First-principles data

- Ba1 F6 Pd1 (R3̄m): r²SCAN ΔHf -2.61 eV per atom
- ZrTiO4 (P2/c): HSE computed band gap Eg 4.75 eV; vs measured: ZrTiO4 (alloy, Pbcn): band gap 3.65 eV (diffuse reflectance at room temperature)
- N6 Ti1 Zr5 (C2/m): isotropic Eliashberg theory in r²SCAN isotropic Migdal–Eliashberg critical temperature 14.0 K
- Cd2 Ni1 O4 (P4₁22): r²SCAN+U crystal density 6.89 g cm⁻³, energy relative to competing phases 58 meV per atom
- HfTeSe (P3m1), temperature: 300, bands: hse06: Boltzmann transport at a constant relaxation time (r²SCAN's bands fitted to HSE06's, with spin-orbit coupling) undoped Seebeck coefficient at room temperature 78 uV/K
- Cd1 Se4 Zn3(210) (Pmn2₁): r²SCAN+rVV10 E_vac − E_VBM 5.92 eV
- Ba1 La2 Mn1 S4 Te1 (I4/mcm), wavelength: 193: HSE 193 nm refractive index calculated with the HSE06 hybrid functional 2.10, optical birefringence at a wavelength of 193 nm based on the HSE06 electronic structure 0.234
- 1T-RhTe2 (P-3m1): vdW-DF-cx crystal density 8.40 g cm⁻³, energy relative to competing phases 28 meV per atom, DOS at EF 0.54 per eV per atom; vs measured: density 8.26 g/cm³ (X-ray density)
- B2 O3(010) (Cm): r²SCAN surface energy γ 0.56 J m-2; vs measured: B2 O3 (phase not stated): mean surface energy 0.096 J/m² (solid)
- Ag2 In2 S4 Ti1 (P4₂/mcm): r²SCAN+rVV10 crystal density 4.62 g cm⁻³, E_coh per atom 3.83 eV per atom
- Al2 As10 Au3 Ga1 Li10 Zn4 (C222): DD-r²SCANH with spin-orbit coupling smallest vertical gap relative to the band gap Eg, both from DD-r2SCANH 0.00 eV
- CuBe2 (Fd-3m): r²SCAN crystal density 5.11 g cm⁻³, energy relative to competing phases -32 meV per atom, E_coh per atom 3.98 eV per atom, DOS at EF 0.14 per eV per atom